PBE+U run on V₃CoO₇ (space group R-3) finished: E_f = -2.2 eV atom⁻¹
DFT-PBEsol run on PdFe (space group R-3m) (remark: doubtful) finished: directionally averaged resistivity–mean free path product = 8.092 10⁻¹⁶ Ω m², resistivity–mean free path product in the basal plane = 6.870 10⁻¹⁶ Ω m²
GFN1-xTB (tight binding) run on CdC₆ (space group P6/mmm), at 6 GPa finished: atomic volume = 14 Å³/atom
PBE+D4 run on hexagonal GaP, -1% biaxial strain in the (0001) plane finished: effective mass of electrons = 0.33 m_0; vs expt.: unstrained GaP (zincblende, F-43m): electron mass = 0.35 m_e (X minimum)
DFT-PBEsol run on NiRh₅Ti₄ (space group P4/mmm), on the lattice of Ti4Co5Ni finished: density of states within about 0.2 eV of the Fermi energy = 0.847 states/eV per atom
PET-OMat-S (machine-learned potential) run on TaZrHf₂O₈ (space group Amm2) finished: atomic volume = 11 Å³/atom
EAM (force field) run on fcc Cu, +1.6% uniaxial strain along [110] finished: strain energy = 1.073 meV per atom, σ_uniaxial (tensile > 0) = 1.745 GPa
DFT-PBEsol run on LaOF (space group F-43m) finished: structural energy difference relative to the P4/nmm form = 52.42 meV per atom
DFT-r2SCAN run on LiNiP2O7 (space group C2), -1.6% biaxial strain in the (100) plane finished: atomic volume = 10 Å³/atom
DFT (LDA) run on NbGaCu₄O₈ (space group I-4m2) (remark: doubtful: it includes the strain energy of another functional's geometry) finished: E_f = -1.4 eV atom⁻¹
DFT-PBE run on GaInAsSb (space group Pmm2) finished: a = 4.354 Å, lattice parameter b = 4.385 Å, cell parameter along the c axis = 6.230 Å, mass density = 5.322 g/cm^3, mean distance to the closest neighbouring atom = 2.625 Å
DFT-PBE run on NbSiC₂ (space group P3m1), on the lattice of TiSiC2 finished: mean distance to the closest neighbouring atom = 1.937 Å, average distance from the Nb site to its 4 nearest neighbors = 2.042 Å
r²SCAN+D4 run on GaBNAs (space group P-6m2), at 0.5 GPa finished: atomic volume = 17 Å³/atom
DFT-PBE run on GaInPSb (space group R3m), +6.75% shear strain between [0001] and [1-100] finished: mean distance to the closest neighbouring atom = 2.587 Å, shortest center-to-vertex distance in the P coordination polyhedron = 2.543 Å, maximum first-shell P–neighbour separation r_max = 2.590 Å
PBE+U run on Fe₄CaBaO₇ (space group Cc) finished: a = 6.559 Å, lattice parameter b = 10.99 Å, cell parameter along the c axis = 10.48 Å, angle β between the conventional lattice vectors a and c = 90.40 degrees
PET-OMat-S (machine-learned potential) run on GaIn₅Sb₆ (space group P3m1) finished: elastic stiffness c44 = 16.52 GPa
CHGNet 0.3.0 (machine-learned potential) run on RhCu (space group P-6m2), -1% biaxial strain in the (0001) plane finished: strain energy = 2.535 meV per atom, average in-plane stress (tensile positive) = -3.046 GPa
DFT-PBEsol run on ilmenite-type LiAsO₃, -0.8% biaxial strain in the (0001) plane finished: lowest Γ-point phonon frequency excluding acoustic modes (imaginary reported as negative) = 201.2 1/cm, average ε∞ = 3.587, directionally averaged long-wavelength refractive index = 1.894, refractive index difference ne − no = -0.216
DFT-PBEsol run on TiHfSr₂O₆ (space group P4/mcc) (remark: doubtful) finished: hole effective mass (harmonic mean over directions) = 2.030 m_0
DFT-PBEsol run on ω-Nb finished: mean magnitude of the group velocity on the Fermi surface = 4.653 10⁵ m/s, elastic stiffness c11 = 267.8 GPa, elastic stiffness c12 = 148.4 GPa, elastic stiffness c13 = 97.00 GPa, elastic stiffness c33 = 383.9 GPa, elastic stiffness c44 = -3.37 GPa
DFT-PBE run on LaLiSb₂ (space group P4/nmm), -0.75% biaxial strain in the (001) plane (remark: doubtful) finished: density of states within about 0.2 eV of the Fermi energy = 0.196 states/eV per atom
DFT-PBEsol run on Ti₂NbHfO₈ (space group Cmm2), +2% uniaxial strain along [100] finished: maximum first-shell O–neighbour separation r_max = 2.075 Å, mean transverse strain ε_trans = -0.288 %
DFT-PBE run on PbBaOS (space group R3m), +2% uniaxial strain along [0001] (remark: doubtful) finished: hole effective mass (harmonic mean over directions) = 1.123 m_0
PET-MAD-S 1.6 (machine-learned potential) run on anti-CdI2-type Ta₂C, at 20 GPa finished: atomic volume = 13 Å³/atom; vs expt.: Ta2C (P-3m1) at ambient pressure: volume = 13.77 Å³/atom (293 K, diffraction)